Computed values

- CuFeC (space group Fdd2): PBE maximum local spin moment 0.000 μB
- FePS3 (space group C2/m): HSEsol maximum local spin moment 3.551 μB; vs expt.: ordered moment 4.52 μB (monoclinic layered, single crystal, for Fe, 2 K, single-crystal neutron diffraction)
- Ba3MnO9Sb2 (space group C2/c): PBE+U maximum local spin moment 4.590 μB; vs expt.: ordered moment 4.08 μB (for Mn, 2.3 K, powder neutron diffraction)
- Na2Mn2AsSb (space group P4mm), -2.25% biaxial strain in the (001) plane: PBEsol maximum local spin moment 3.357 μB, E(ε) − E(0) 5.416 meV/atom, average in-plane stress (tensile positive) -1.820 GPa
- F12Mn3Sb (space group Im-3m): r2SCAN maximum local spin moment 4.370 μB
- NaCrW2O8 (space group P2/c): r2SCAN maximum local spin moment 2.850 μB
- Fe6TeSe5 (space group R3), at 2 GPa: RPBE maximum local spin moment 2.746 μB
- CaF6K2Ni (space group P4/mmm): PBE+U maximum local spin moment 1.840 μB
- Al7Ca3Mn2 (space group R-3m): PBE maximum local spin moment 3.020 μB
- SeTeV, ultrathin sheet, under an in-plane biaxial strain of -0.5%: PBE maximum local spin moment 1.052 μB, E(ε) − E(0) 0.571 meV/atom, average in-plane stress (tensile positive) -0.473 N/m
- BiCo2O6Ti (space group R3): PBE maximum local spin moment 2.309 μB
- CoF6TlZn (space group P-31c): PBE+U maximum local spin moment 2.800 μB
- Ag3F12KMn4 (space group Amm2): PBE+U maximum local spin moment 4.660 μB
- CdCu2O4Sn (space group P-3m1), under 20 GPa pressure: HSEsol maximum local spin moment 0.184 μB
- CoLa4O8Zn (space group Cmmm): r2SCAN maximum local spin moment 2.560 μB
- Ta7Cr3B8 (space group P6/mmm): PBE maximum local spin moment 0.000 μB